Simulation summary

crystal; space group; system; method; remark; result; experiment
Cd5HgS5Se; P3m1; -; DFT-PBEsol; -; calculated minimum direct energy gap 0.199 eV; -
LiHg2TlTe2Se2; C2; -; DFT-HSE06; -; "calculated minimum direct energy gap 0.697 eV; hole effective mass (harmonic mean over directions) 0.168 mₑ"; -
AlBiCl6; P312; -; vdW-DF; -; calculated minimum direct energy gap 3.430 eV; -
NaGaAs; C2/m; -3% (001) biaxial strain, out-of-plane dimension fixed; DFT-HSE06; -; "calculated minimum direct energy gap 1.274 eV; E(ε) − E(0) 13.95 meV/atom; average in-plane stress (tensile positive) -3.417 GPa"; -
BaSrBiBr; R-3m; -; TPSSh; -; calculated minimum direct energy gap 2.309 eV; -
LuSb2O4Cl; P4/mmm; -; LDA (VWN); -; calculated minimum direct energy gap 1.459 eV; -
cesium hexafluorogermanate; Fm-3m; -; GLLB-SC; -; calculated minimum direct energy gap 11.16 eV; -
ordered In0.375Ga0.625P; P3m1; -; r2SCAN+D3(BJ); -; calculated minimum direct energy gap 1.065 eV; -
Ba2LaTaO6; R-3; uniaxial strain ∥ [1-100]: +2.4%; DFT-HSE06; doubtful: the cells may differ in a second way, such as a distortion that only some of them made, so their differences needn't come from the stated change; "calculated minimum direct energy gap 5.212 eV; axial stress under uniaxial loading (tensile positive) 2.989 GPa"; -
ordered MgS0.25Te0.75; Cm; under biaxial strain of -1% in the (001) plane; DFT-r2SCAN; -; calculated minimum direct energy gap 2.548 eV; -
CsLiGeF6; P312; +3% biaxial strain in the (0001) plane, other dimensions held; BEEF-vdW; -; calculated minimum direct energy gap 5.638 eV; -
MgZnO2; P-4m2; +1% biaxial strain in the (001) plane; DFT-PBEsol; -; calculated minimum direct energy gap 1.659 eV; MgZnO2 (alloy, P63mc): band gap = 4.5 eV (film)
BaAl2Se2Te2; Cccm; -1% uniaxial strain along [100]; r2SCAN+D4+SOC; -; calculated minimum direct energy gap 2.934 eV; -
Be2ZnCdTe4; Pm; -; sX-LDA; -; calculated minimum direct energy gap 2.198 eV; -
LaAs2O4Br; P4/mmm; -; DFT-HSE06; -; calculated minimum direct energy gap 1.475 eV; -
NaScCdH6; P-6; -; DFT-HSE06; -; calculated minimum direct energy gap 4.116 eV; -
Ga3AlPAs3; Pmm2; [010] axis strained by +1.5%, remaining dimensions unchanged; DD-r2SCANH; -; calculated minimum direct energy gap 1.752 eV; -
InGaN2; R-3m; at 3 GPa; HSE12s; -; calculated minimum direct energy gap 2.123 eV; In0.5Ga0.5N (alloy, wurtzite, P63mc): band gap = 1.75 eV (film, 295 K, optical absorption)
Hg2Mg4SeTe5; P3m1; uniaxial strain ∥ [11-20]: +1.6%; GW (G0W0@r2SCAN); -; calculated minimum direct energy gap 0.747 eV; -
ordered Ga0.5Al0.5N; R3m; +3.6% (0001) biaxial strain, out-of-plane dimension fixed; DD-r2SCANH; -; calculated minimum direct energy gap 3.874 eV; -
cotunnite (lead(II) chloride); Pnma; P = 2 GPa; mTASK; -; calculated minimum direct energy gap 5.836 eV; PbCl2 (orthorhombic, Pnma) at ambient pressure: band gap = 4.86 eV (5 K, from n=1 and n=2 excitons, assumed hydrogenic, exciton series)
Ca2LaTaO6; R-3; +1.6% (0001) biaxial strain, out-of-plane dimension fixed; optB88-vdW; -; calculated minimum direct energy gap 3.781 eV; -
Ag2SiS3; Cc; -; DFT-HSE06; -; "calculated minimum direct energy gap 2.528 eV; G_VRH 16.42 GPa; isotropic Young's modulus in the Voigt–Reuss–Hill (VRH) scheme 44.63 GPa; Poisson's ratio from the Hill-averaged bulk and shear moduli 0.359; speed of sound (longitudinal, polycrystalline) 4.132 km/s; transverse acoustic velocity vT in polycrystalline form 1.938 km/s"; -
Cd3Zn3S2Te4; Cm; -; LC-ωPBE; -; calculated minimum direct energy gap 5.924 eV; -
Ba3PCl3; Pm-3m; -; SCAN0; -; calculated minimum direct energy gap 2.532 eV; -
ScAgSe2; P-3m1; -; DFT-HSE06; -; calculated minimum direct energy gap 2.219 eV; -
cubic KTO; -; uniaxial strain ∥ [110]: +1.5%; ωB97X; -; calculated minimum direct energy gap 8.991 eV; unstrained KTaO3 (Pm-3m): smallest direct gap = 4.15 eV (295 K, spectroscopic ellipsometry)
Mg2CdZnO4; P4mm; -3% biaxial strain in the (001) plane; B3LYP; -; calculated minimum direct energy gap 3.374 eV; -
zirconium triselenide; P21/m; -; SCAN+rVV10; -; calculated minimum direct energy gap 0.870 eV; -
Na2TaBiO6; R3; under biaxial strain of +1.6% in the (0001) plane; DFT-r2SCAN; -; calculated minimum direct energy gap 1.963 eV; -
Hf2SiGeO8; C222; -; evGW0@PBEsol; -; calculated minimum direct energy gap 5.840 eV; -
BaZrAsPO8; Cm; under biaxial strain of -1.6% in the (001) plane; DFT-HSE06; -; calculated minimum direct energy gap 6.055 eV; -